skutterudite LaP12Ru4 | DFT-r2SCAN | density: 5.75 g/cm³ | energy above competing phases: -9 meV/atom | cohesive energy: 4.88 eV/atom | states at Fermi level: 0.26 per eV per atom
Al2Mn5Si10V in P2, No. 3 | DFT-r2SCAN | density: 5.14 g/cm³ | energy above competing phases: 54 meV/atom | cohesive energy: 4.40 eV/atom | states at Fermi level: 0.18 per eV per atom
CdTe2Zn in R3m, No. 160, temperature: 600, bands: hse06, carriers: holes, doping: 19 | r2SCAN's bands fitted to HSE06's (with spin-orbit coupling) | band gap of the bands used, in HSE06 with spin-orbit coupling: 1.30 eV
full-Heusler AlFe2Ta, temperature: 600, bands: hse06, doping: 21 | r2SCAN's bands fitted to HSE06's (with spin-orbit coupling) | band gap of the bands used, in HSE06 with spin-orbit coupling, negative for an overlap: 1.57 eV
Al6La3NaO10Si6Th4 in R3m, No. 160, (0001) slab | DFT-r2SCAN | surface energy: 0.49 J/m2
Sr3Al2O6 (tristrontium aluminate) in R3c, No. 161, (11-20) slab | DFT-r2SCAN (remark: perhaps lowered by a distortion) | surface energy: 1.58 J/m2
Al2La4MgO12Si in R-3, No. 148 | DFT-r2SCAN | bulk modulus: 186 GPa
AgGaP4Si2 in Pc, No. 7, (110) slab | r2SCAN+rVV10 (remark: may be polar) | surface energy: 0.89 J/m2
SrSc2Se4 in P2/m | r2SCAN+rVV10 | volume: 26.9 Å³/atom
As2O2S in P2_1/c, No. 14 | r2SCAN+rVV10 | volume: 18.4 Å³/atom
CuAu-ordered AlGaN2 in P-4m2, No. 115, temperature: 300 | DFT-r2SCAN | lattice thermal conductivity in its best direction at 300 K by the Boltzmann equation in r2SCAN: 158.56 W/(m K) | mean lattice thermal conductivity with one isotope of each element at 300 K by the Boltzmann equation in r2SCAN: 154.87 W/(m K) | share of the heat-carrying phonons' scattering that is by four-phonon collisions at 300 K by the Boltzmann equation in r2SCAN: 2.0 % | free path beyond which half of the heat is carried at 300 K by the Boltzmann equation in r2SCAN: 326.4 nm | lattice thermal conductivity along a at 300 K by the Boltzmann equation in r2SCAN: 158.56 W/(m K) | lattice thermal conductivity along b at 300 K by the Boltzmann equation in r2SCAN: 158.56 W/(m K)
AlLu3O6 in Ia-3, No. 206 | DFT-HSE06 | theoretical least direct gap: 3.84 eV
Al7Cu2Y3 in R-3m, No. 166 | DFT-r2SCAN | volume: 18.3 Å³/atom
Ba2O12Sr2TlV3 in I4_1/acd, No. 142 | DFT-r2SCAN | magnetic moment: 0.00 μB/atom
PbReO3F3 in R3 | a learned potential, harmonic, on a structure that the potential relaxed and DFT didn't | lowest optical phonon at Γ (negative if imaginary) by a learned potential: 40 cm⁻¹ | highest phonon at Γ without the LO shift by a learned potential: 990 cm⁻¹ | lowest phonon among the waves that double the cell (negative if imaginary) by a learned potential: 13 cm⁻¹ | most imaginary phonon (negative, or 0 if there is none) by a learned potential: 0 cm⁻¹ | top of the phonon spectrum by a learned potential: 1002 cm⁻¹ | mean phonon frequency by a learned potential: 328 cm⁻¹
N2NaO2Sc2Zr in R-3m, No. 166 | DFT-PBEsol | magnetic moment: 0.00 μB/atom
SrTiO3 (strontium titanium oxide) in R3m, No. 160 | DFT-r2SCAN | density: 5.09 g/cm³ | energy above competing phases: -47 meV/atom | cohesive energy: 6.45 eV/atom [lab value: SrTiO3 (Pm-3m): density 5.1 g/cm³]
F2NaNbO2 in P2_1, No. 4, (100) slab | DFT-r2SCAN | ionization potential: 5.78 eV
O7PbV2 in Pa-3, No. 205 | DFT-r2SCAN | bulk modulus: 51 GPa
Ba2PrAsS2 in I4/mmm | r2SCAN+rVV10 | shear modulus: 32 GPa | Young's modulus: 80 GPa
LaBO3 in Pnma, (101) surface | DFT-r2SCAN | ionization potential: 5.70 eV
monoclinic tungsten(IV) oxide in P2_1/c, No. 14 | r2SCAN+U | density: 10.46 g/cm³ [lab value: density 10.8 g/cm³ (monoclinic, 298 K)]
C2Sb3Sn in P3m1, No. 156 | DFT-PBEsol | density: 5.86 g/cm³ | energy above competing phases: 45 meV/atom | states at Fermi level: 0.28 per eV per atom
BaS4W in I4_1/a, No. 88 | DFT-r2SCAN | formation energy: -1.22 eV/atom
argutite (germanium oxide), temperature: 300 | Boltzmann equation in r2SCAN | mean lattice thermal conductivity at 300 K by the Boltzmann equation in r2SCAN: 46.75 W/(m K) | lattice thermal conductivity in its worst direction at 300 K by the Boltzmann equation in r2SCAN: 39.01 W/(m K) | ratio of the best direction's lattice thermal conductivity to the worst's at 300 K by the Boltzmann equation in r2SCAN: 1.60 | mean width of the phonons, as a share of their frequency, at 300 K by the Boltzmann equation in r2SCAN: 0.90 % | share of the lattice thermal conductivity that is tunnelling between modes at 300 K by the Boltzmann equation in r2SCAN: 1.00 % [lab value: GeO2 (P42/mnm): thermal conductivity 52.9 W/(m K) (film, 1100 nm, along c, 300 K, time-domain thermoreflectance)]
Ir2Pt3P10 in P21/c, temperature: 300 | Boltzmann equation in r2SCAN | mean lattice thermal conductivity in r2SCAN at 300 K: 42.3 W/(m K) | lattice thermal conductivity in its worst direction at 300 K by the Boltzmann equation in r2SCAN: 30.95 W/(m K) | ratio of the best direction's lattice thermal conductivity to the worst's at 300 K by the Boltzmann equation in r2SCAN: 1.60 | mean width of the phonons, as a share of their frequency, at 300 K by the Boltzmann equation in r2SCAN: 0.22 % | share of the lattice thermal conductivity that is tunnelling between modes at 300 K by the Boltzmann equation in r2SCAN: 0.28 %
C2HfW in R-3m, No. 166, (10-14) slab | DFT-r2SCAN | work function: 3.53 eV
F3NO2Zn in P6_3/m, No. 176 | DFT-HSE06 | theoretical band gap: 4.84 eV
O8PbSn3 in P2, No. 3 | r2SCAN+rVV10 | magnetic moment: 0.00 μB/atom
HfInNSc in P-6m2, No. 187 | DFT-r2SCAN | mean linear thermal expansion at 300 K in the full quasi-harmonic approximation by r2SCAN: 8.2 10⁻⁶/K | share of the positive part of the expansion at 300 K that modes with a negative Grüneisen parameter cancel, by r2SCAN: 0.00 %
BrCdO2Sb in Cmcm, No. 63, gap: HSE06, wavelength: 193, period: 100, width: 30, height: 150 | r2SCAN with the gap of HSE06, with independent particles | film's refractive index n at 193 nm: 2.45 | film's extinction coefficient k at 193 nm: 1.07
AlSbTeZn in Pmn2_1, No. 31 | DFT-r2SCAN | formation energy: -0.41 eV/atom